DFT results

* trigonal C$_5$NbSi$_4$ [P3m1, no. 156], $\mathrm{Bi_{Nb}}$ center, 1/7 substitution: DFT (r2SCAN) unit cell dimension a 3.126 Å, cell length c 13.25 Å, average distance from the impurity site to the 4 nearest atoms 2.303 Å, ΔV/V (per-atom volumes) 0.843 %
* orthorhombic Ca$_2$GaPt$_4$Si$_3$ [C222, no. 21], $\mathrm{In_{Si}}$ center (5-fold site), 1/9 substitution: DFT-PBEsol unit cell dimension a 6.319 Å, length of lattice vector b 5.706 Å, cell length c 9.897 Å, average distance from the impurity site to the 5 nearest atoms 2.685 Å, ΔV/V (per-atom volumes) 2.402 %
* cubic quadruple perovskite LaMn$_7$O$_{12}$, $\mathrm{Ge_{Mn}}$ center (4-fold site), 1/14 substitution: DFT (r2SCAN) unit cell dimension a 7.482 Å, average distance from the impurity site to the 4 nearest atoms 1.838 Å, ΔV/V (per-atom volumes) 0.988 %
* rhombohedral Al$_3$Pd$_4$Y [R$\bar{3}$m, no. 166]: DFT (r2SCAN) unit cell dimension a 4.281 Å, cell length c 25.22 Å
* anticotunnite Mg$_2$Si, $\mathrm{Sn_{Si}}$ center, 1/16 substitution: DFT (r2SCAN) unit cell dimension a 7.030 Å, length of lattice vector b 4.213 Å, cell length c 8.024 Å, average distance from the impurity site to the 9 nearest atoms 2.942 Å, ΔV/V (per-atom volumes) 1.334 %
* Al$_2$O$_4$Zn spinel, $\mathrm{Ag_{Al}}$ center, doped with 25% silver: DFT (r2SCAN) unit cell dimension a 8.271 Å, average distance from the impurity site to the 6 nearest atoms 2.137 Å, ΔV/V (per-atom volumes) 7.159 %
* α-La$_2$O$_9$W$_2$, $\mathrm{Se_{W}}$ center (5-fold site), 1/4 substitution: hybrid DFT (HSE06) unit cell dimension a 7.179 Å, length of lattice vector b 6.901 Å, cell length c 7.794 Å, average distance from the impurity site to the 5 nearest atoms 1.727 Å, ΔV/V (per-atom volumes) 0.717 %
* double perovskite Sr2AlTaO6 [Fm-3m], Au substituting for Ta, 1 in 4: hybrid DFT (HSE06) unit cell dimension a 7.768 Å, average distance from the impurity site to the 6 nearest atoms 1.970 Å, ΔV/V (per-atom volumes) -0.415 %
* 1T-S$_2$Ti [P$\bar{3}$m1, no. 164], $\mathrm{As_{Ti}}$ center, 1/9 substitution: r2SCAN+D3(BJ) unit cell dimension a 3.426 Å, cell length c 5.643 Å, average distance from the impurity site to the 6 nearest atoms 2.426 Å, ΔV/V (per-atom volumes) 0.421 %
* SrPtGe3 [I4mm]: DFT (r2SCAN) unit cell dimension a 4.514 Å, cell length c 10.11 Å, mass density 8.070 g/cm3, average distance from each atom to its closest neighbor 2.666 Å, minimum interatomic distance 2.479 Å; vs expt.: a = 4.486, c = 10.136 Å (X-ray powder diffraction)
* tetragonal Cu$_2$Ge$_2$U [I4/mmm, no. 139], $\mathrm{Hf_{U}}$ center, 1/5 substitution: DFT-PBEsol unit cell dimension a 3.931 Å, cell length c 10.35 Å, average distance from the impurity site to the 16 nearest atoms 3.126 Å, ΔV/V (per-atom volumes) -1.436 %
* monoclinic Cd$_3$Hg$_2$Se$_2$Te$_3$ [Cm, no. 8], $\mathrm{Zn_{Cd}}$ center (next to 4 Te), 1/9 substitution: DFT (r2SCAN) unit cell dimension a 14.96 Å, length of lattice vector b 4.524 Å, cell length c 11.02 Å, average distance from the impurity site to the 4 nearest atoms 2.652 Å, ΔV/V (per-atom volumes) -1.404 %